{"formula": "S1 Se2 Te1 Zn4", "sg": "Pm, no. 6", "xc": "DFT-PBEsol", "average electron effective mass [m0]": 0.11}
{"formula": "MgZnSi2As4", "sg": "I-4", "case": "-3.6% uniaxial strain along [110]", "xc": "PW91", "remark": "doubtful", "average electron effective mass [m0]": 0.18}
{"formula": "tin dioxide (SnO2)", "sg": "C2221, no. 20", "xc": "DFT-PBEsol", "average electron effective mass [m0]": 0.47, "observed": "SnO2 (P42/mnm): electron mass = 0.3 m_e (density-of-states)"}
{"formula": "As3 I1 Zn2", "sg": "C2/c, no. 15", "xc": "GLLB-SC", "average electron effective mass [m0]": 0.26}
{"formula": "Al1 Ga1 O3", "sg": "R32, no. 155", "xc": "DFT (LDA)", "average electron effective mass [m0]": 0.33}
{"formula": "N2 O3 Ti3", "sg": "Cm, no. 8", "case": "-1% equibiaxial strain in (010)", "xc": "DFT-PBE", "average electron effective mass [m0]": 0.89}
{"formula": "Pb1 S1 Se1 Sn1", "case": "isolated sheet, ε_biax = +1.5% in plane", "xc": "DFT (LDA)", "average electron effective mass [m0]": 0.13}
{"formula": "rock salt silver chloride", "case": "+1% equibiaxial strain in (001)", "xc": "PBEsol+D3(BJ)", "average electron effective mass [m0]": 0.25, "observed": "unstrained AgCl (Fm-3m): electron mass = 0.302 m_e"}
{"formula": "Ag1 Cu7 O4", "sg": "R-3m, no. 166", "xc": "PBE+D3(BJ)", "average electron effective mass [m0]": 1.10}
{"formula": "Ga1 O6 Si1 Ta1", "sg": "P42nm, no. 102", "case": "under 7.5 GPa", "xc": "DFT-PBE", "average electron effective mass [m0]": 0.88}
{"formula": "ZnB2I8", "sg": "P-3m1", "xc": "PBE+D3(BJ)", "average electron effective mass [m0]": 0.61}
{"formula": "BST50 (BaSrTi2O6)", "sg": "P4/mmm, no. 123", "xc": "DFT-PBE", "average electron effective mass [m0]": 0.57}
{"formula": "Hf1 O8 Ti3", "sg": "C222, no. 21", "xc": "DFT-PBEsol", "average electron effective mass [m0]": 0.66}
{"formula": "Ba2 O6 Ti1 Zr1", "sg": "P4/mmm, no. 123", "xc": "DFT-r2SCAN", "average electron effective mass [m0]": 0.68}
{"formula": "Cl6 Cs3 Sc1", "sg": "Fm-3m, no. 225", "xc": "DFT-PBEsol", "remark": "doubtful", "average electron effective mass [m0]": 1.90}
{"formula": "Ag1 Au1 O1", "sg": "Cmme, no. 67", "case": "+2.4% strain along the [100] axis, no transverse cell relaxation", "xc": "DFT-PBEsol", "average electron effective mass [m0]": 0.45}